Calculated properties

brannerite-type ZnV2O6 in C2/m, monoclinic, start: r²SCAN | GW (G₀W₀@r2SCAN) | calculated Eg: 4.01 eV; vs expt.: band gap 2.09 eV (powder, diffuse reflectance)
SrMg4Pd in Pmma, orthorhombic | r²SCAN | average volume per atom: 25.0 Å^3/atom
NdGaSb2 in I-42d, tetragonal | HSE (remark: 4f levels left out) | calculated Eg: 0.00 eV
Sr2AgGe3 in Fmmm, orthorhombic, (111)-oriented surface | r²SCAN | E_vac − EF: 3.17 eV
AgAlTe2 in I-42d, Be on Al's site | the study of a defect (r2SCAN+rVV10, against HSE06's band edges) | energy of formation of the defect with the Fermi energy at the gap centre, in the growth limit that favours it: -0.14 eV
anti-Th3P4-type Nd4Bi3 | r²SCAN (remark: 4f moments left out) | magnetic moment: 0.36 Bohr magnetons per atom
CuPt-ordered Ga2AsP in R3m | derived from HSE06, and from the study of doping limits (r2SCAN, against HSE06's band edges) | doping-limit window width: 2.65 eV
Zn2GaO2N in Cmc21 | HSE | calculated Eg^dir: 2.67 eV
Cu2CdSiSe2S2 in C2 | a search for surface states (r2SCAN) | calculated extent of unoccupied surface states into the band gap: 0.00 eV | calculated intrusion of filled surface bands into the bulk gap: 0.00 eV | calculated energy range of the band gap covered by surface states: 0.00 eV
HfTi2N4 in Cmcm, orthorhombic, (001)-oriented surface | GGA-PBEsol | E_vac − EF: 5.34 eV
Ca2Ni3O8 in C2/m, (100) surface | band alignment (HSE06, as a correction to r2SCAN+U+rVV10) (remark: about 3.5 eV less on a face of like energy; a learned potential puts a cut that couldn't be used 0.40 J/m² lower) | E_CBM − E_CBM(InP) for the most stable facet in HSE06: 2.81 eV
Cu16B15AsSe32 in I-4, tetragonal | r2SCANh | average volume per atom: 17.3 Å^3/atom